When ordered Hf0.5Ti0.5SnC2 (P3m1) (-2% isotropic strain within the (11-20) plane) is calculated with r2SCAN, the volume is 15.0 Å³/atom.
We ran PBEsol on W4Pt (R-3m) and found that its volume is 15.7 Å³/atom.
We ran rVV10 on In2ZnSe4 (R3m) and found that its volume is 27.6 Å³/atom. Experimentally, In2ZnSe4 (I-4) has a volume of 26.60 Å³/atom (diffraction).
We ran r2SCAN on Sn3NO4F3 (R3) (at a pressure of 2.5 GPa) (remark: doubtful: two programs disagree under PBEsol) and found that its volume is 15.6 Å³/atom.
When YPt6Sb (P4/mmm) is calculated with HSE06, the volume is 16.7 Å³/atom.
We ran SG4 on SrNiSeO6 (P312) and found that its volume is 12.3 Å³/atom.
When Sn2Ti3S5Se5 (P3m1) (at a pressure of 8 GPa) is calculated with r2SCAN+D3(BJ), the volume is 19.2 Å³/atom.
We ran LDA on AcCsS2 (P6_3/mmc) and found that its volume is 32.6 Å³/atom.
When ordered CsPbICl1.5Br0.5 (Amm2) is calculated with CAM-B3LYP, the volume is 41.7 Å³/atom.
When ZnSe (R3m) (-2% isotropic strain within the (0001) plane) is calculated with LC-ωPBE, the volume is 21.4 Å³/atom. In experiments on unstrained ZnSe (F-43m), the volume is 22.76 Å³/atom (diffraction).
We ran r2SCAN on Ga7P3As4 (R3m) and found that its volume is 21.6 Å³/atom.
We ran HISS+SOC on Al2TaNbS8 (Immm) and found that its volume is 19.9 Å³/atom.
When HfCl4 (I-42m) is calculated with PET-OMAD-S+D3(BJ) (machine-learned potential), the volume is 28.8 Å³/atom. In the lab, HfCl4 (P2/c) shows a volume of 27.35 Å³/atom (diffraction).
When SbH (P2_1/m) is calculated with LDA, the volume is 18.8 Å³/atom.
We ran PET-OMat-S (machine-learned potential) on CoRhBaAs2 (F222) and found that its volume is 21.0 Å³/atom.
When Al2Ca3O6 (I4/mmm) (at a pressure of 6 GPa) is calculated with vdW-DF3-opt2, the volume is 11.1 Å³/atom. As measured, Al2Ca3O6 (Pm-3m) at ambient pressure has a volume of 13.43 Å³/atom (diffraction).
We ran PBEsol on ordered CaZn2Al0.5Ga1.5 (C222) and found that its volume is 18.4 Å³/atom.
We ran rVV10 on PSeCl (P2_1/m) and found that its volume is 23.5 Å³/atom.
We ran PET-OMat-S+D3(BJ) (machine-learned potential) on ZnAg2GeS3Se (Cm) and found that its volume is 21.9 Å³/atom.
When Sr2H3Br (P-3m1) is calculated with BLYP, the volume is 19.3 Å³/atom.
When Ta3HfP2 (I4mm) is calculated with PBEsol, the volume is 16.1 Å³/atom.
When LiReO4 (I-4) is calculated with MACE-MPA-0 (machine-learned potential) (remark: doubtful), the volume is 26.6 Å³/atom. In the lab, LiReO4 (P-1) shows a volume of 14.47 Å³/atom (diffraction).
We ran rMS-RPBEl on Zn4MoZr (F-43m) (-0.5% isotropic strain within the (111) plane) and found that its volume is 14.9 Å³/atom.
When ordered MgSe0.5S0.5 (P4/mmm) (1/1 SL) is calculated with PBEsol, the volume is 18.8 Å³/atom.
When Ga2InY3La3Ge3 (C2) is calculated with PBEsol, the volume is 25.3 Å³/atom.
We ran r2SCAN+D3(BJ)-ATM on Sc3YO6 (R-3) and found that its volume is 13.1 Å³/atom.
We ran r2SCAN+SOC on Pt3Ir (Pmmm) and found that its volume is 15.0 Å³/atom.
When ordered Si0.3Ge0.7 (R3m) (+2% isotropic strain within the (0001) plane) is calculated with GAM, the volume is 24.0 Å³/atom.
When Hf2ZrTi3N6 (C2/m) (+1.6% uniaxial strain along [100]) is calculated with LDA, the volume is 10.3 Å³/atom.
We ran PET-OMat-S (machine-learned potential) on ordered Mg0.5Zn1.5Ag (P6/mmm) and found that its volume is 17.7 Å³/atom.
We ran TM on Pt3Ca2Sb (R-3m) and found that its volume is 19.6 Å³/atom.
We ran PET-OMat-S (machine-learned potential) on AlYGe (Cmcm) and found that its volume is 22.6 Å³/atom. In the lab, it shows a volume of 20.31 Å³/atom (diffraction).